Computed values

When NaBaHgBi (F-43m) is calculated with DFT (PBEsol), the electron effective mass m* is 0.16 m₀.
We ran DFT (PBEsol) on Hf4Al (No. 87) and found that its K0 is 110 GPa.
When Pt2InF8 (No. 12) is calculated with HISS, the calculated energy band gap is 0.00 eV.
When zincblende InBi is calculated with TPSS, the mean density of states in a window of roughly ±0.4 eV centred on EF is 0.139 states/eV per atom.
When RbCsO (F-43m) is calculated with DFT (PBEsol), the elastic constant C44 is 0.40 GPa, the median photon energy hν for optical transitions is 5.894 eV and the Poisson's ratio νH in the Hill approximation is 0.391.
When Co2CuAl (No. 139) is calculated with PET-OMat-S (machine-learned potential), the formation energy from the elements is -0.14 eV per atom.
We ran hybrid DFT (HSE06) on KHBr2 (R-3m) and found that its formation energy from the elements is -1.12 eV per atom.
We ran GW (G₀W₀@HSE06) on CsRbAgSb (No. 40) (+3% biaxial strain in the (001) plane, other dimensions held) and found that its calculated lowest direct band-gap energy E_dir is 2.027 eV.
When Ta3Mg (No. 123) is calculated with PET-OMAD-S (machine-learned potential), the K0 is 115 GPa.
We ran r2SCAN+D3(BJ) on Au2SnGeTe4 (No. 42) (on the lattice of Ag2SnGeTe4) and found that its mean density of states in a window of roughly ±0.2 eV centred on EF is 0.091 states/eV per atom.
We ran DFT (r2SCAN) on Ag3CuCl4 (No. 121) (+1.2% biaxial strain in the (100) plane) (remark: without LO-TO splitting) and found that its highest phonon wavenumber at q = 0 (without LO–TO splitting) is 233 cm^-1.
We ran hybrid DFT (HSE06) on In2Al3As2Sb3 (No. 160) (-3% biaxial strain in the (0001) plane) and found that its calculated energy band gap is 1.03 eV.
We ran r2SCAN+rVV10 on CaZnCu (No. 129) (remark: doubtful: it includes the strain energy of another functional's geometry) and found that its formation energy from the elements is -0.15 eV per atom.
We ran DFT (r2SCAN) on Mg4PdSn (No. 97) (on the lattice of Mg4PdAl) and found that its mean density of states in a window of roughly ±0.2 eV centred on EF is 0.381 states/eV per atom.
We ran r2SCAN+SOC on Ti3Pt4 (No. 139) (+0.8% uniaxial strain along [100]) and found that its mean density of states in a window of roughly ±0.2 eV centred on EF is 0.709 states/eV per atom.
When Ca2Ga4Se7S (Pm) is calculated with DFT (r2SCAN), the direction-averaged optical dielectric constant is 6.077 and the orientationally averaged refractive index in the long-wavelength limit is 2.465.
We ran SevenNet-0 (machine-learned potential) on PbGe5 (No. 44) and found that its mean atomic volume is 27.3 Å³/atom.
We ran HSEsol on BaCu2Ni (No. 160) and found that its mean density of states in a window of roughly ±0.2 eV centred on EF is 0.397 states/eV per atom and its average Fermi velocity is 6.420 10⁵ m/s.
We ran DFT (r2SCAN) on ordered Ga0.25Al0.75Bi (No. 115) and found that its density is 6.345 g/cm³, its mean distance to the closest neighbouring atom is 2.757 Å, its a-axis length is 4.514 Å, its length of lattice vector c is 12.67 Å and its average of the 4 shortest interatomic distances from the Bi site is 2.757 Å.
We ran PET-OMat-S (machine-learned potential) on Ni2GeSb (No. 187) and found that its lowest zone-center optical phonon frequency (negative if imaginary) is 143.7 cm^-1.
When IrNiCu (I4mm) (at 10 GPa) is calculated with DFT (PBEsol), the lowest zone-center optical phonon frequency (negative if imaginary) is 156.1 cm^-1.
We ran DFT-LDA on YInGaAlAs4 (No. 6) and found that its orientationally averaged effective hole mass (harmonic average) is 0.718 m₀.
We ran hybrid DFT (HSE06) on Ti4NbWAl6 (No. 12) and found that its mean density of states in a window of roughly ±0.4 eV centred on EF is 0.497 states/eV per atom.
We ran DFT-LDA on Hf2VPt (P4/mmm) and found that its mean atomic volume is 16.8 Å³/atom.
We ran PBEsol+SOC on NaCl-type InSe (+0.75% biaxial strain in the (001) plane) (remark: doubtful: the k-mesh, or the interpolation on it, may be too coarse; without LO-TO splitting) and found that its highest phonon wavenumber at q = 0 (without LO–TO splitting) is 109 cm^-1. In the lab, unstrained InSe (gamma (layered), R3m) shows a highest zone-centre phonon of 227 cm⁻¹ (Raman).
We ran DFT (PBEsol) on SnGeSTe (No. 6) (+0.5% biaxial strain in the (100) plane) and found that its calculated energy band gap is 0.00 eV.
We ran WC on Li2PdSb (No. 216) and found that its mean density of states in a window of roughly ±0.2 eV centred on EF is 0.315 states/eV per atom and its average Fermi velocity is 8.012 10⁵ m/s.
We ran PET-MAD-S 1.6 (machine-learned potential) on RhGaS (No. 31) (+1% uniaxial strain along [010]) and found that its mean atomic volume is 16.3 Å³/atom.
We ran DFT (r2SCAN) on K2ScRuO6 (No. 38) and found that its total magnetic moment per atom is 0.10 μB/atom.
When Ni4NbWAl6 (C2/m) is calculated with hybrid DFT (HSE06), the formation energy from the elements is -0.40 eV per atom.
We ran DFT (r2SCAN) on Mg2ZnCd3Se3Te3 (No. 8) and found that its mean Mg–neighbor distance (4 nearest neighbors) is 2.695 Å and its mean Zn–neighbor distance (4 nearest neighbors) is 2.573 Å.
We ran DFT (r2SCAN) on Fe3Ni4Ga (P4/mmm) and found that its mean atomic volume is 11.4 Å³/atom.